DFT results

When rock salt CsCl is calculated with PBEsol+D3(BJ), the volume per atom is 37.8 Å³/atom. Measurements on it find a volume of 43.24 Å³/atom (diffraction).